At the HSE06 hybrid DFT level, AgAuGa₄ (P4/mmm) shows a volume of 19.5 A^3/atom.

According to r2SCAN meta-GGA, BeMgCd₂Te₄ (P4̄2m) (under biaxial strain of -1.6% in the (001) plane) has a volume of 31.0 A^3/atom.

At the HSE06 hybrid DFT level, Nb₂Ni (I4/mcm) (under biaxial strain of +2.4% in the (100) plane) shows a volume of 15.7 A^3/atom.

According to rVV10, SrHgAsI (R3̄m) has a volume of 33.6 A^3/atom.

According to SG4, LuRhH6 (R-3m) has a volume of 7.5 A^3/atom.

At the r2SCAN meta-GGA level, BaPdInAl (R3m) shows a volume of 27.3 A^3/atom.

According to PET-OMat-S (machine-learned potential), Ni₂CuMg₃ (P3̄m1) has a volume of 14.5 A^3/atom.

At the HSE06 hybrid DFT level, Nb2VN3 (Amm2) shows a volume of 9.9 A^3/atom.

According to MS1, MgBeGe₂P₄ (I4̄) has a volume of 19.7 A^3/atom.

At the DFT (PBEsol) level, VPdSi (P63/mmc) shows a volume of 13.4 A^3/atom.

According to HSE06 hybrid DFT, YRuIrGa₂ (I4̄m2) has a volume of 17.8 A^3/atom.

At the HSE03 level, HfW₂N (Cmmm) shows a volume of 14.6 A^3/atom.

Experiment gives unstrained CdS (P63mc) a volume of 25.12 Å³/atom (diffraction). At the DFT (PBEsol) level, hexagonal CdS (under biaxial strain of +0.5% in the (112̄0) plane) shows a volume of 24.9 A^3/atom.

In experiments on Hf3N4 (I-43d), the volume is 10.75 Å³/atom (diffraction). According to r2SCAN-L, Hf₃N₄ (C2/m) has a volume of 13.1 A^3/atom.

Measurements on unstrained Si3N4 (P63/m) find a volume of 10.39 Å³/atom (150 K, diffraction). At the DFT (PBEsol) level, γ-Si₃N₄ (Fd3̄m) (+3% uniaxial deformation along [111]) shows a volume of 8.5 A^3/atom.

At the BEEF-vdW level, TaNbNi6 (Cmmm) shows a volume of 12.5 A^3/atom.